DFT results

LaCuZn2Al (space group Imm2)
functional: hybrid DFT (HSE06)
remark: doubtful: it includes the strain energy of another functional's geometry
ΔH_f: -0.36 eV/atom

AgAlGeS4 (space group I-4)
functional: hybrid DFT (HSE06)
ΔH_f: -0.68 eV/atom

Sn7Ge9 (space group P3m1)
functional: r2SCAN+rVV10
remark: doubtful: it includes the strain energy of another functional's geometry
ΔH_f: 0.08 eV/atom

Lu2O2Te (space group P-3m1)
functional: DFT-PBEsol
ΔH_f: -2.86 eV/atom

D03 Mg3Y (space group Fm-3m)
functional: DFT (r2SCAN)
ΔH_f: -0.10 eV/atom

Sr3Al2S6 (space group I4/mmm)
functional: hybrid DFT (HSE06)
remark: doubtful: it includes the strain energy of another functional's geometry
ΔH_f: -1.73 eV/atom

Cs2AsF5 (space group I4mm)
functional: rSCAN
ΔH_f: -2.66 eV/atom

Zr2S3Te (space group P3m1)
functional: SevenNet-0 (machine-learned potential)
remark: doubtful: it includes the strain energy of another functional's geometry
ΔH_f: -1.35 eV/atom

Sc4Ga3N7 (space group R-3m)
functional: vdW-DF2
remark: doubtful: it includes the strain energy of another functional's geometry
ΔH_f: -1.01 eV/atom

Ba3MgO4 (space group Pm-3m)
functional: DFT (LDA)
ΔH_f: -2.66 eV/atom

Ba2SrCd2 (space group P-3m1)
functional: r2SCAN+D4
ΔH_f: -0.22 eV/atom

Zn2SeTe (space group I-42d)
functional: DFT-PBEsol
ΔH_f: -0.52 eV/atom

Ag4SiGeS6 (space group Cm)
functional: BLYP
remark: doubtful: it includes the strain energy of another functional's geometry
ΔH_f: -0.26 eV/atom

arsenic(III) selenide (As2Se3) (space group P-3m1)
functional: optB88-vdW
ΔH_f: -0.13 eV/atom
measured: As2Se3 (P21/c): formation enthalpy -85.9 kJ/mol, or -0.178 eV per atom (at 298 K, by fluorine combustion calorimetry)

Sc4O4I3Br (space group Cm)
functional: SevenNet-0+D3(BJ) (machine-learned potential)
ΔH_f: -2.84 eV/atom

In3AlN3Sb (space group Pmm2)
functional: optB88-vdW
remark: doubtful: it includes the strain energy of another functional's geometry
ΔH_f: -0.02 eV/atom